Experimentally, CdSe (α, P63mc) has a formation enthalpy of -136.4 kJ/mol (298.15 K, emf). At the LDA level, CdSe (space group P6₃/mmc) shows an enthalpy of formation of -0.4 eV/atom.
According to r²SCAN, RhTi₂ (space group I4/mmm) (-3% [001] uniaxial strain) has a mean lateral strain ε_lat of 0.877 %.
According to r²SCAN, BaSrLaRuO6 (space group R3) (-1.5% uniaxial strain along [11-20]) (remark: not the ground state) has a calculated bandgap energy of 1.1 eV.
At the SevenNet-0 (machine-learned potential) level, YTi2N3 (space group I4/mmm) (at 6 GPa) shows a mean atomic volume of 11 Å³ per atom.
According to LDA, Ag₂MgGeSe₄ (space group I-42m) (remark: without LO-TO splitting) has a highest-frequency Γ mode without LO–TO splitting of 288 cm-1.
According to r²SCAN+SOC, HgTlInSnI4 (space group Cm) has an enthalpy of formation of -0.6 eV/atom.
According to r²SCAN, Cu₂MgSiS₄ (space group Pmn2₁) ((001)-plane biaxial strain: +1%) has a static dielectric constant κ of 8.
At the r²SCAN level, AlGa₃SbN₃ (space group Pm) shows a mean atomic volume of 16 Å³ per atom.
According to rVV10, BiMgCaI (space group R-3m) has a mean atomic volume of 35 Å³ per atom.
At the PBEsol level, Al₈La₃Ba (space group P3m1) shows an enthalpy of formation of -0.4 eV/atom.
According to r²SCAN+rVV10, V₂Nb (space group Fd-3m) has a mean atomic volume of 15 Å³ per atom.
At the BEEF-vdW level, PbVO₂ (space group R-3m) (uniaxial [11-20] strain of +2%, laterally clamped) shows a DOS within ~0.2 eV of E_F of 0.967 states/eV per atom, a mean Fermi speed of 2.113 10⁵ m/s, a spin polarization near E_F of 91.38 %, a maximum local spin moment of 1.755 μB, an E_strain of 1.333 meV atom⁻¹ and a uniaxial stress (tension positive) of 2.759 GPa.
At the HISS level, MoN (space group P63/mmc) (+2.4% biaxial strain in the (11-20) plane) shows a DOS within ~0.2 eV of E_F of 0.262 states/eV per atom, an E_strain of 30.46 meV atom⁻¹ and a mean in-plane normal stress in the tension-positive convention of 19.62 GPa.
According to PBEsol+SOC, MnGa (space group Cmcm) (+1.2% shear strain between [100] and [010]) has a net magnetization of 1.4 μ_B/atom.
At the SCAN level, GaRhFeZr (space group F-43m) (under an applied pressure of 3 GPa) shows a mean atomic volume of 14 Å³ per atom.
At the r²SCAN level, TiAg₂BaF₈ (space group P2/m) (under an applied pressure of 2 GPa) (remark: without LO-TO splitting) shows a highest-frequency Γ mode without LO–TO splitting of 596 cm-1.
According to r²SCAN, Ag₂RbKO₄ (space group Amm2) (under an applied pressure of 7.5 GPa) (remark: without LO-TO splitting) has a highest-frequency Γ mode without LO–TO splitting of 630 cm-1.
According to r²SCAN+D3(BJ), TaZrSeTe₃ (space group P3m1) ((0001)-plane biaxial strain: +1%) has a DOS within ~0.2 eV of E_F of 0.475 states/eV per atom, an E_strain of 1.909 meV atom⁻¹ and a mean in-plane normal stress in the tension-positive convention of 1.046 GPa.
Experiment gives SnBaO3 (Pm-3m) a volume of 13.87 Å³/atom (diffraction). At the LDA level, cubic SnBaO₃ shows a mean atomic volume of 14 Å³ per atom.
According to PBEsol+DMFT, V₃HfSi₂C₂ (space group P3m1) has a maximum dynamically screened moment of a d shell in the paramagnetic state of 0.220 μB, a largest instantaneous d-shell magnetic moment of 1.782 μB and a mass enhancement m*/m of 1.198.
In experiments on unstrained HgCu2GeS4 (high-temperature orthorhombic, Pmn21), the band gap is 1.6 eV. At the PBE0 level, stannite-type HgCu₂GeS₄ ((110)-plane biaxial strain: -1%) shows a calculated bandgap energy of 1.8 eV.
According to MACE-MPA-0 (machine-learned potential), Mo2IrRh (space group P4/mmm) (+2.4% biaxial strain in the (001) plane) (remark: without LO-TO splitting) has a highest-frequency Γ mode without LO–TO splitting of 129 cm-1.
At the rMGGAC level, Y₂CF₂ (space group P-3m1) shows a calculated minimum direct band gap of 1.763 eV.
At the PET-OMAD-S (machine-learned potential) level, Al2AsSb (space group Pmm2) shows a bulk elastic modulus of 57 GPa.
According to HISS, Ti3Cr2Si2C7 (space group R3m) has a maximum local spin moment of 2.286 μB.
According to LDA, EuOH (space group R-3m) has a net magnetization of 2.0 μ_B/atom.
At the r²SCAN level, RhSrSi (space group P4/nmm) shows a bulk elastic modulus of 41 GPa.
According to PBEsol, Zn₂CdMg₃Se₆ (space group P3m1) has a second-order elastic constant C13 of 36.45 GPa, a second-order elastic constant C33 of 90.33 GPa, a second-order elastic constant C44 of 14.58 GPa, a ν_H of 0.351, a longitudinal sound velocity v_l (polycrystalline) of 4.178 km s⁻¹ and a v_t (polycrystal) of 2.004 km s⁻¹.
At the r²SCAN level, RbK3O2 (space group P-4m2) (remark: without LO-TO splitting) shows a highest-frequency Γ mode without LO–TO splitting of 306 cm-1.
According to r²SCAN, ScZn₂LiO₄ (space group I-42m) has a static dielectric constant κ of 8.
At the MACE-MPA-0 (machine-learned potential) level, TiWZr₂Si₄ (space group Pm) shows a VRH shear modulus G of 90.28 GPa, an aggregate Young's modulus Y (VRH) of 226.8 GPa, a ν_H of 0.256, a longitudinal sound velocity v_l (polycrystalline) of 6.340 km s⁻¹, a v_t (polycrystal) of 3.631 km s⁻¹ and a θ_D from elastic constants of 477.0 K.
According to PET-MAD-S 1.6 (machine-learned potential), CuGaSiSe4 (space group I-4) has a mean atomic volume of 23 Å³ per atom.